Compound & Space group & System & expt. & Method & Remark & Result \\
\hline
tetragonal Ba4CaO5 & I4/mmm, #139 & - & - & MS2 & - & theoretical band gap 2.26 eV \\
tetragonal iron selenide & P4/nmm, #129 & - & - & rev-vdW-DF2 & doubtful & density of states within about 0.2 eV of the Fermi level 0.752 states/eV per atom; mean Fermi velocity 2.487 10⁵ m/s \\
tetragonal In2AlP2Sb & I-4m2, #119 & +1.5% biaxial strain in the (001) plane & - & GGA-PBE & - & energy relative to the unstrained cell 2.959 meV/atom; mean in-plane stress, positive in tension 1.165 GPa \\
NiCdPb8 & C222 & - & - & GGA-PBEsol & - & density of states within about 0.2 eV of the Fermi level 0.530 states/eV per atom \\
In3Ga3WO12 & R3 & +2% biaxial strain in the (0001) plane, other dimensions held & - & HSE06@PBE & - & theoretical band gap 3.15 eV \\
triclinic SiGeO4 & P1, #1 & P1 order with 50% unlike pairs & - & SevenNet-l3i5+D3(BJ) (machine-learned potential) & - & energy relative to the P21 order -14.20 meV/atom \\
cubic potassium niobate & - & -1.5% biaxial strain in the (110) plane & unstrained KNbO3 (cubic, Pm-3m): highest zone-centre phonon = 815 cm⁻¹ (1180 K, LO3 mode, IR reflectance) & SevenNet-0+D3(BJ) (machine-learned potential) & without LO-TO splitting & top optical phonon 514 cm⁻¹ \\
trigonal Ni2Al & P-3m1, #164 & +4.5% uniaxial strain along [11-20] & - & DFT-LDA & - & volume 10.9 Å³ per atom \\
aluminum chloride & - & nanosheet, -2% biaxial strain in its plane & - & HSE06@PBE & - & electron affinity 1.69 eV \\
monoclinic PtNi5 & C2/m, #12 & - & - & EAM (force field) & without LO-TO splitting & top optical phonon 304 cm⁻¹ \\
triclinic SnSiGeO6 & P1, #1 & - & - & HSE06@PBE & - & theoretical smallest direct gap 5.045 eV \\
titanium dioxide(B) & - & -1% biaxial strain in the (001) plane & unstrained TiO2 (P42/mnm): volume = 10.38 Å³/atom (diffraction) & GFN1-xTB (tight binding) & - & volume 10.4 Å³ per atom \\
cubic Co4Al3Fe & Im-3m, #229 & - & - & r²SCAN & - & density of states within about 0.2 eV of the Fermi level 0.355 states/eV per atom; spin polarisation near the Fermi level 78.65 %; largest spin moment on one atom 2.854 μB \\
monoclinic TaMoS4 & Cm, #8 & +0.75% biaxial strain in the (100) plane & - & PBE+D3(BJ) & - & density of states within about 0.2 eV of the Fermi level 0.439 states/eV per atom; energy relative to the unstrained cell 1.528 meV/atom; mean in-plane stress, positive in tension 1.938 GPa \\
wurtzite cadmium telluride & - & started as Cmc21 & CdTe (P63mc): band gap = 1.47 eV (film, UV-Vis absorption) & PBE0 & - & theoretical band gap 2.15 eV \\
orthorhombic FeNiB2 & Amm2, #38 & -1% biaxial strain in the (001) plane & - & MACE-MPA-0 (machine-learned potential) & - & energy relative to the unstrained cell 1.919 meV/atom; mean in-plane stress, positive in tension -4.003 GPa \\
orthorhombic Pb2ZrSnO6 & Pmm2, #25 & - & - & GGA-PBEsol & - & volume 14.0 Å³ per atom \\
SrCaAsI & Pmm2 & -0.5% biaxial strain in the (001) plane & - & PET-OMat-S+D3(BJ) (machine-learned potential) & - & energy relative to the unstrained cell 0.100 meV/atom; mean in-plane stress, positive in tension -0.073 GPa \\
rhombohedral Cs2LiCoF6 & R-3m, #166 & - & - & GGA-PBEsol & - & volume 15.5 Å³ per atom \\
orthorhombic nickel digermanide & Cmce, #64 & +1% biaxial strain in the (001) plane & - & r²SCAN & - & longest distance from Ge to its first shell of neighbours 3.085 Å; strain normal to the (001) plane -0.638 % \\
cubic YTiO3 & Pm-3m, #221 & - & YTiO3 (Pnma): volume = 11.47 Å³/atom (127 K, diffraction) & DFT-LDA & - & volume 11.0 Å³ per atom \\
VCo2PdSi2 & P21/m & - & - & SevenNet-l3i5 (machine-learned potential) & - & volume 12.4 Å³ per atom \\
Co5B2P & I4/mcm & - & - & GGA-PBE & - & largest spin moment on one atom 0.600 μB \\
tetragonal Ag2Mg2CS & P4mm, #99 & on the lattice of Na2Mg2CS & - & HSE06@PBE & - & theoretical band gap 1.17 eV \\
orthorhombic Ag2Cd & Immm, #71 & -2.4% biaxial strain in the (001) plane & - & PET-OMat-S (machine-learned potential) & - & volume 18.5 Å³ per atom \\
Cs3Ta2NbO9 & P-3m1 & - & - & SevenNet-l3i5 (machine-learned potential) & - & bulk modulus 174 GPa \\
tetragonal NiAgIn4 & I422, #97 & - & - & RPBE & doubtful: it includes the strain energy of another functional's geometry & energy of formation -0.01 eV per atom \\
Pt2SSe3 & - & nanosheet & - & rev-vdW-DF2 & doubtful & ionization potential 5.75 eV \\
orthorhombic LiZrNbAu & Pmm2, #25 & - & - & SevenNet-l3i5 (machine-learned potential) & without LO-TO splitting & top optical phonon 425 cm⁻¹ \\
rhombohedral LiLuO2 & R-3m, #166 & - & - & PBE0@PBE & - & theoretical band gap 7.18 eV \\
rhombohedral Ge7Si3 & R3m, #160 & - & - & PET-MAD-S 1.6 (machine-learned potential) & - & shear modulus (Hill average) 42.69 GPa; Young's modulus (Hill average) 106.8 GPa \\
hexagonal AgBPb & P6_3/mmc, #194 & - & - & GGA-PBEsol & - & density of states within about 0.2 eV of the Fermi level 0.222 states/eV per atom \\